First-principles data

Crystal, Space group, System, experiment, Theory, Result
Eu2FeH6, Fm-3m, -, -, r2SCAN meta-GGA, average volume per atom 11 Å³ per atom
Ca2RhCuGa, Imm2, at 1.5 GPa, -, HISS, calculated bandgap energy 0.0 eV
Li2AgBiBr6, R3, -, -, r2SCAN meta-GGA, formation energy -1.2 eV/atom
NbWC, P4/nmm, -, -, PET-MAD-S 1.6 (machine-learned potential), average volume per atom 13 Å³ per atom
Tl2ZnF4, I4/mmm, -, -, r2SCAN meta-GGA, "frequency of the lowest Γ-point optical mode (negative values denote imaginary frequencies) 35.49 cm⁻¹; relative permittivity εr (electronic contribution, averaged over directions) 3.398; polarization-averaged long-wavelength refractive index 1.843; extraordinary minus ordinary refractive index -0.011"
Nb2Zn, I4/mmm, -, -, MS2, density of electronic states g(E) within roughly 0.2 eV on either side of the Fermi level 0.845 states/eV per atom; mean carrier speed at the Fermi energy 2.923 10⁵ m/s
Sr2Nb2O7, C2/m, -, Sr2Nb2O7 (Cmc21): volume 13.58 Å³/atom (diffraction), PET-OMAD-S (machine-learned potential), average volume per atom 18 Å³ per atom
InGaY4N6, Cm, -, -, vdW-DF3-opt2, formation energy -1.2 eV/atom
SrZnAgSn2, I-4m2, on the lattice of SrMgAgSn2, -, GGA-PBEsol, "density of electronic states g(E) within roughly 0.2 eV on either side of the Fermi level 0.232 states/eV per atom; orientationally averaged unscreened plasma frequency 4.306 eV; bare in-plane plasma frequency ωp,ab 4.540 eV; bare c-axis plasma frequency ωp,c 3.795 eV; mean ρ0 × λ over crystal directions 24.29 10⁻¹⁶ Ω m²; (ρλ)_ab 22.07 10⁻¹⁶ Ω m²"
HfPdCuGe2, I-4m2, -, -, PET-OMat-S (machine-learned potential), average volume per atom 16 Å³ per atom
LaCaNiCu, Amm2, -, -, GGA-PBEsol, K0 51 GPa
GaAl4P2N3, C2, -, -, SevenNet-l3i5 (machine-learned potential), K0 104 GPa
Ba4SbCl5, Immm, -, -, r2SCAN meta-GGA, "frequency of the lowest Γ-point optical mode (negative values denote imaginary frequencies) 40.31 cm⁻¹; relative permittivity εr (electronic contribution, averaged over directions) 3.690; polarization-averaged long-wavelength refractive index 1.921"
Rb2AuAgS2, C2/m, -, -, PET-OMAD-S (machine-learned potential), G_Hill 5.38 GPa; Young's modulus (Voigt–Reuss–Hill average) 14.44 GPa; νH 0.343; polycrystalline longitudinal sound velocity 2.234 km/s; polycrystalline transverse sound velocity 1.091 km/s; Debye temperature (elastic) 113.7 K
Ca2Rh3In, R-3m, -, -, r²SCAN+D3(BJ), density of electronic states g(E) within roughly 0.2 eV on either side of the Fermi level 0.569 states/eV per atom
In6GaP4As3, R3m, -, -, GGA-PBEsol, formation energy -0.2 eV/atom